With DFT-PBEsol, we obtain for MoRu₂Ni₂ (I4mm) a N(E) within ~0.4 eV of EF of 1.229 states/eV per atom. Calculations on neutral V(Cd) (site 2 of 2) in Cd₂Zn₄SeTe₅ (P3m1) (supercell of 36 atoms) with DFT-PBEsol (remark: doubtful: the moment doesn't fit the electron count, so bands are partly filled on this k-mesh) yield a calculated largest spacing between adjacent energy levels near the Fermi level of 0.344 eV and a calculated energy of the lowest unoccupied state relative to the highest occupied state of 0.000 eV. With DFT-r2SCAN, we obtain for Ta₂WGe₆ (C222) an average volume per atom of 15.7 Å³ per atom. Calculations on neutral V(Al) (site 1 of 2) in Ga₂AlP₃ (Pm) (supercell of 24 atoms) with DFT-r2SCAN (remark: doubtful: the moment doesn't fit the electron count, so bands are partly filled on this k-mesh) yield a M_tot per cell of 1.406 Bohr magnetons and a largest single-site spin moment (m_max) of 0.245 Bohr magnetons. With DFT-HSE06, we obtain for the (1 0 0) surface of Fe₂Co₅Ge (Pbam) (d_slab = 12.2 Å) a calculated Eg of 0.00 eV. Calculations on RbMnCl₂Br (I4/mcm) with DFT-PBEsol yield a largest single-site spin moment (m_max) of 4.304 Bohr magnetons. With DFT-r2SCAN, we obtain for ScMoO₄F (C2/m) (remark: doubtful) a hole conductivity effective mass (directional harmonic mean) of 4.754 mₑ. With HISS, we obtain for the (10-11) surface of CdCo2F6 (P-31m) (13.2 Å film) a largest single-site spin moment (m_max) of 2.749 Bohr magnetons. Calculations on the (0 1 0) surface of CaMnF₆ (C2/m) (d_slab = 14.3 Å) with DFT-HSE06 yield a calculated Eg of 3.96 eV. Calculations on a (10-10) film of ZrTiMn4 (about 12 Å thick, with Co for the outermost Mn) with DFT-r2SCAN (remark: doubtful) yield a N(E) within ~0.2 eV of EF of 0.948 states/eV per atom, a near-EF spin polarization of -1.03 % and a largest single-site spin moment (m_max) of 3.129 Bohr magnetons. In experiments on Co0.75Mn0.25 (alloy, Fm-3m), the ordered moment is 0.6 μB (for Co, average moment). Calculations on MnCo₃ (R3̄m) with DFT-r2SCAN (remark: doubtful: the result may owe much to the strain of another method's geometry) yield a largest single-site spin moment (m_max) of 3.195 Bohr magnetons. With DFT (LDA), we obtain for CdSn₂O₂Br₂ (C2/m) a hole conductivity effective mass (directional harmonic mean) of 0.851 mₑ, a Hill-averaged shear modulus GH of 15.77 GPa, a Hill-averaged Young's modulus of 40.65 GPa and a νH of 0.289. With DFT-r2SCAN, we obtain for neutral Liᵢ in K₂MgCoH₆ (P3̄) (supercell of 30 atoms) a largest atomic shift in the host crystal of 0.737 angstrom. With DFT-PBEsol, we obtain for Ti2VFe (P4/mmm) an elastic constant C13 of 124.7 GPa, an elastic constant C33 of 237.7 GPa, an elastic constant C44 of 69.80 GPa, a νH of 0.329, a longitudinal sound velocity vl (polycrystalline) of 6.485 km s⁻¹ and a polycrystalline shear wave velocity of 3.271 km s⁻¹. Calculations on Pd(Pt) in SrMgHfPt₂ (I4̄m2) (1 of 10 replaced) with PET-OMat-S (machine-learned potential) yield a substitution energy E_sub of 0.83 eV. With DFT (LDA), we obtain for an isolated sheet of MoSSe (Pnnm) (1 monolayer) an electron effective mass m* of 0.47 mₑ. With PBEsol+DMFT, we obtain for Mg(Ti) in TiCoSi (P6̄2m) (16.7% Mg doping) a largest long-lived d-shell local moment in the paramagnetic state of 0.160 Bohr magnetons and a largest instantaneous d-shell magnetic moment of 1.613 Bohr magnetons. With DFT-r2SCAN, we obtain for the (1 1 0) surface of MgY₂Se₃ (I4/mmm) (d_slab = 11.2 Å) a surface energy per unit area of 0.52 J/m^2. With DFT-r2SCAN, we obtain for Ge(Ga) (site 1 of 2) in In₄Ga₂PAs₅ (Pm) (25% Ge doping) a cell parameter a of 7.279 angstrom, a b of 4.228 angstrom, a c lattice constant of 10.28 angstrom, an average of the 4 shortest interatomic distances from the doping site of 2.530 angstrom and a per-atom volume change ΔV/V0 of 1.230 %. With DFT-PBEsol, we obtain for the (1 1 0) surface of Mg₂AuAg (Fm3̄m) (d_slab = 4.6 Å) a surface energy per unit area of 0.96 J/m^2. Calculations on a neutral Cl vacancy (site 2 of 3) in La4InCl5 (C2/m) (30-atom cell) with DFT-HSE06 yield a N(E) within ~0.4 eV of EF of 0.415 states/eV per atom. Calculations on the (1 0 0) surface of BaMnFeP₂ (I4̄m2) (d_slab = 3.8 Å) with DFT-PBEsol yield a N(E) within ~0.2 eV of EF of 0.753 states/eV per atom, a near-EF spin polarization of -51.02 % and a largest single-site spin moment (m_max) of 2.984 Bohr magnetons. Calculations on I(At) in CaHOAt (C2/m) (1 of 8 replaced) with MS0 yield a calculated largest spacing between adjacent energy levels near the Fermi level of 3.272 eV and a calculated energy of the lowest unoccupied state relative to the highest occupied state of 3.272 eV. With DFT-r2SCAN, we obtain for Pb(In) (next to 1 P and 3 Sb) in In₃Ga₃PSb₅ (Cm) (1 of 9 replaced) a cell parameter a of 14.66 angstrom, a b of 4.413 angstrom, a c lattice constant of 12.54 angstrom, an average of the 4 shortest interatomic distances from the doping site of 2.884 angstrom and a per-atom volume change ΔV/V0 of 1.461 %.